DFT results

ZnBe2MoN4 (I-4) by r2SCAN -> magnetic moment 0.00 μB per atom
Tl3ZrF7 (Fmm2) by PBE0 -> calculated band gap 5.65 eV
LuCrO4 (I41/amd) by PBE -> V/N 13.0 Å³/atom; vs experiment: volume 12.71 Å³/atom (diffraction)
Mn2Co4GaTe (P4/mmm) by r2SCAN -> crystallographic density Dx 9.05 g cm⁻³, E_coh 3.94 eV/atom, N(EF) 0.22 per eV per atom
CsNa2Zn3As3 (P63/mcm) by r2SCAN -> ΔEf -0.48 eV/atom
CaRhF6 (R-3) by HSE06 -> calculated minimum direct band gap 2.36 eV
strontium chromium rhenium oxide double perovskite (I4/m) by r2SCAN -> crystallographic density Dx 7.11 g cm⁻³, signed distance to the hull of all other phases (positive above) -43 meV/atom, E_coh 5.77 eV/atom, N(EF) 0.26 per eV per atom
BiGaO3 (Cm) by r2SCAN -> crystallographic density Dx 8.33 g cm⁻³, signed distance to the hull of all other phases (positive above) 28 meV/atom, E_coh 4.40 eV/atom